DFT results

crystal  symmetry  case  measured  theory  result
SiP  R3m, No. 160  cell parameters taken from GeP  unstrained SiP (Cmc21): band gap 1.71 eV  DFT-LDA  calculated E_gap 0.00 eV
CuNbO3  C2/m, No. 12  biaxially strained by +3% in the (100) plane, cell otherwise fixed  unstrained CuNbO3 (C2/m): smallest direct gap 2.09 eV (powder, diffuse reflectance)  HSE06 hybrid DFT  calculated lowest direct bandgap 2.436 eV; E_strain 17.26 meV/atom; mean in-plane stress σ∥ (positive = tensile) 6.376 GPa
Hf2NbAu  P4/mmm, No. 123  -  -  DFT (PBEsol)  DOS near EF (about ±0.2 eV) 0.916 states/eV per atom; average electron speed at the Fermi level 4.208 10⁵ m/s; isotropic shear modulus μ (Hill approximation) 38.14 GPa; aggregate Young's modulus Y (VRH) 105.4 GPa; second-order elastic constant C11 176.2 GPa; second-order elastic constant C12 157.3 GPa
CaLaN4  C2, No. 5  -  -  DFT (PBEsol)  softest optical mode frequency at q = 0 (negative if unstable) 145.6 cm⁻¹; electron-phonon coupling constant λ 0.437; electronic MFP λe (T = 300 K) 5.787 nm